Computed values

- D024 ZrPd3 (P63/mmc): DFT-r2SCAN formation energy -0.85 eV per atom; vs experiment: formation enthalpy = -338 kJ/mol
- digallium trisulfide (P-3m1, no. 164), (0001)-oriented surface: r2SCAN+rVV10 IP 6.86 eV
- intermetallic Y3Cu2 (Cmmm, no. 65), (111)-oriented surface: DFT-r2SCAN specific surface energy 1.14 J/m2
- lead sulfocyanate (C2/c, no. 15): the study of doping limits (r2SCAN+rVV10, against HSE06's band edges) CBM energy minus n-type Fermi-level pinning energy 1.43 eV
- Nb2Cu3Sb4 (niobium copper antimonide) (P6_3/mmc, no. 194): DFT-r2SCAN bulk modulus B0 108 GPa
- Al15BiAg16Te8Se24 (P1, no. 1), (110)-oriented surface: DFT-r2SCAN specific surface energy 0.37 J/m2
- CaSi2 (I41/amd): DFT-r2SCAN average energy of a set of vacancies 0.86 eV
- chalcopyrite cadmium silicon diarsenide, (110)-oriented surface: DFT-r2SCAN specific surface energy 0.62 J/m2
- Ti3N2 (titanium nitride) (R-3c, no. 167): DFT-r2SCAN γ (most stable face and termination, N-rich limit) 2.17 J/m2, electron work function for the energetically most favorable surface orientation and termination in the nitrogen-rich limit 3.42 eV
- PdBi24Sb7S48 (P1, no. 1): r2SCAN+rVV10 (remark: the magnetic order is undecided) magnetic moment per atom 0.01 μB per atom
- Pb2As2Te5 (P-3m1, no. 164), neutral arsenic vacancy: r2SCAN+rVV10 ΔM_tot per vacancy 0.00 μ_B
- Fe5SiB2 (I4/mcm): DFT-r2SCAN V/N 9.9 Å³/atom